Cd4Te3O11(TeO3) (P-1): calculated and measured properties

Volume. Calculations give 13.55 Å³/atom with DFT (r2SCAN) and 13.62 Å³/atom with hybrid DFT (HSE06). In the lab it is 13.46 Å³/atom (diffraction).